At the GGA-PBEsol level, ScNb2Rh9 in P4/mmm shows a bulk modulus of 253 GPa.

According to MACE-MPA-0 (machine-learned potential), TiCoSn in P63/mmc has a bulk modulus of 150 GPa.

At the r²SCAN level, Be2Ge2P3Sb in C2 shows a bulk modulus of 81 GPa.

According to GGA-PBEsol, lanthanum dititanate (La2Ti2O7) in C2/m has a bulk modulus of 94 GPa.

According to GGA-PBEsol, Li4Sr4Bi3Sb in I4mm has a bulk modulus of 33 GPa.

At the PET-OMat-S (machine-learned potential) level, MnRhCoGe in F-43m shows a bulk modulus of 180 GPa.

At the PET-MAD-S 1.6 (machine-learned potential) level, MgLa2Pt2Al3 in Cm shows a bulk modulus of 78 GPa.

At the GGA-PBEsol level, MgAl2O4 in Cmcm shows a bulk modulus of 208 GPa. As measured, it has a bulk modulus of 204 GPa (powder, X-ray diffraction in a helium-loaded diamond anvil cell).

According to SevenNet-0 (machine-learned potential), Cr12Co3Ru in Fm-3 has a bulk modulus of 238 GPa.

At the r²SCAN level, Nb2Co2Cu in P4/mbm shows a bulk modulus of 204 GPa.

At the PET-OMAD-S (machine-learned potential) level, NbWMo2 in Immm shows a bulk modulus of 241 GPa.

According to PET-OMat-S (machine-learned potential), MgMnAu2 in Fm-3m has a bulk modulus of 96 GPa.

According to PET-OMat-S (machine-learned potential), Cs5H4Br in C2/m has a bulk modulus of 9 GPa.

At the SevenNet-0 (machine-learned potential) level, Cd3SbBr3 in Pm-3m shows a bulk modulus of 43 GPa.

At the HSE level, Nb2CuAl3 in P6_3/mmc shows a bulk modulus of 161 GPa.

According to HSE, calcium peroxide (CaO2) in Immm has a bulk modulus of 98 GPa.

At the MACE-MPA-0 (machine-learned potential) level, La6As2SbBiP2 in C2/m shows a bulk modulus of 58 GPa.

According to HSE, Pd2Pt3Te in C2/m has a bulk modulus of 195 GPa.

At the GGA-PBEsol level, Fe6Co5Ni in P-3m1 shows a bulk modulus of 213 GPa.

At the GGA-PBEsol level, La3Ir3Ga2 in Cmcm shows a bulk modulus of 94 GPa.

At the PBEsol+D3 level, Tl2AlGaSe4 in I-42m shows a bulk modulus of 38 GPa.

At the GGA-PBEsol level, Sr2Zn3O5 in Immm shows a bulk modulus of 120 GPa.

According to HSE, NaSrPb3B3N6 in R-3m has a bulk modulus of 80 GPa.

At the GGA-PBEsol level, ordered SrMg0.5Zn0.5 in Fm-3m shows a bulk modulus of 23 GPa.